rhombohedral ZnSnBr6 (space group R-3, rhombohedral) / PET-MAD-S 1.6 (machine-learned potential) / ΔHf -0.9 eV per atom
PtMoO4 (space group P2/c) / DFT-PBEsol / spectral reflectance at 589 nm 41.38 % / n(589 nm) 2.222 / optical constant k at λ = 589 nm 2.186 / n(193 nm) 1.992 / optical constant k at λ = 193 nm 1.556
cubic mercury monoxide (space group Pm-3m, cubic), on the lattice of CdO / HSEsol / theoretical band gap Eg 0.0 eV; vs experimental value: unstrained HgO (Pnma): band gap 1.9 eV (powder)
orthorhombic Sc3Hf2TaCo6 (space group Cmmm, orthorhombic) / r2SCAN+rVV10 / average volume per atom 15 A^3/atom
rhombohedral NaMg2Zn2Bi3 (space group R-3m, rhombohedral) / DFT (r2SCAN) / average DOS within approximately ±0.2 eV of the Fermi level 0.019 states/eV per atom
tetragonal Ti3WCoAl5 (space group P4mm, tetragonal) / N12 / theoretical band gap Eg 0.0 eV
tetragonal Hf5In2Sn (space group I4/mmm, tetragonal) / MS2 (remark: doubtful: it includes the strain energy of another functional's geometry) / ΔHf -0.3 eV per atom
monoclinic Ga2Hf2O7 (space group C2/m, monoclinic) / MACE-MPA-0 (machine-learned potential) / ΔHf -2.7 eV per atom
CHN5Te3 (space group Cc) / HSE06+D3(BJ) / average DOS within approximately ±0.4 eV of the Fermi level 0.171 states/eV per atom
rhombohedral Pd3O8 (space group R-3, rhombohedral) / MACE-MPA-0 (machine-learned potential) / single-crystal elastic constant C44 25.02 GPa / Poisson's ratio νH in the Hill approximation 0.337 / longitudinal sound speed in the polycrystalline material 4.774 km/s / S-wave velocity of the polycrystalline material 2.368 km/s / Debye temperature from elastic constants 346.7 K
cubic TiCo4Ni (space group F-43m, cubic) / DFT (r2SCAN) (remark: doubtful) / ΔHf -0.1 eV per atom
tetragonal Mn3Pd (space group P-4m2, tetragonal) / DFT (r2SCAN) / average volume per atom 15 A^3/atom
tetragonal HfPd8 (space group I4/mmm, tetragonal) / mBEEF / average volume per atom 15 A^3/atom
orthorhombic HfPd6Al (space group Amm2, orthorhombic) / DFT (r2SCAN) / average volume per atom 15 A^3/atom
YbAg2P2 (space group P-3m1), on the lattice of YbZn2P2 / MACE-MPA-0 (machine-learned potential) / single-crystal elastic constant C44 40.14 GPa / Poisson's ratio νH in the Hill approximation 0.356 / longitudinal sound speed in the polycrystalline material 4.252 km/s / S-wave velocity of the polycrystalline material 2.010 km/s / Debye temperature from elastic constants 252.5 K
orthorhombic V3RhPt4 (space group Amm2, orthorhombic), at 8 GPa / DFT (r2SCAN) / average DOS within approximately ±0.2 eV of the Fermi level 0.952 states/eV per atom
Ca2IrInO6 (space group C2/m) / DFT-PBEsol (remark: doubtful: two programs disagree under PBEsol) / spin polarization P close to the Fermi level -66.91 %
rhombohedral Co2CuAl4 (space group R-3m, rhombohedral) / optPBE-vdW / average volume per atom 13 A^3/atom
tetragonal mercury monobromide (space group I4/mmm, tetragonal) / HSE06+D3 / me* 0.36 mₑ
tetragonal Ti2RuNiBi2 (space group I-42d, tetragonal) / DFT (r2SCAN) / ΔHf -0.4 eV per atom
trigonal SnSTe (space group P3m1, trigonal) / r2SCAN+D3(BJ) (remark: doubtful) / average volume per atom 28 A^3/atom
NbMn4Co (space group F-43m) / PET-OMat-S (machine-learned potential) / lowest zone-center optical phonon frequency (negative if imaginary) 111.0 cm-1
hexagonal Zr3InN2 (space group P6_3/mmc, hexagonal), at 8 GPa / DFT (r2SCAN) / theoretical band gap Eg 0.0 eV
orthorhombic copper silver sulfide (space group Cmcm, orthorhombic), -2% biaxial strain in the (001) plane / DFT (r2SCAN) / a 3.857 Å / b-axis length 6.630 Å / cell length c 8.422 Å / mass per unit volume 6.275 g cm⁻³ / mean nearest-neighbour distance 2.291 Å / smallest first-neighbour distance of sulfur 2.212 Å; vs experimental value: AgCuS (Cmcm): a = 4.06, b = 6.66, c = 7.99 Å (diffraction, on the paper's own axes); unstrained AgCuS (stromeyerite, Cmcm): density 6.194 g/cm³ (X-ray density)
cubic ZnCu7 (space group Fm-3m, cubic) / DFT-PBEsol / bulk modulus 157 GPa
monoclinic BiTaSe4 (space group C2/m, monoclinic) / HSE06+D3(BJ) / theoretical band gap Eg 0.0 eV
orthorhombic carbon ditelluride (space group Pbcn, orthorhombic) / DFT (r2SCAN) (remark: doubtful) / me* 0.73 mₑ
Ta4MoSi3C8 (space group P3m1) / WC / theoretical band gap Eg 0.0 eV
orthorhombic Fe4Pt3Pd (space group Pmmm, orthorhombic) / MACE-MPA-0 (machine-learned potential) / average volume per atom 14 A^3/atom
triclinic Ba4SnGe3O12 (space group P1, triclinic), +2% biaxial strain in the (001) plane / DFT (r2SCAN) / me* 0.54 mₑ
CBrAs (space group R3m) / r2SCAN+D3(BJ) / theoretical band gap Eg 3.1 eV
Sc3CrHf3N8 (space group R-3m) / DFT-PBEsol / ΔHf -1.7 eV per atom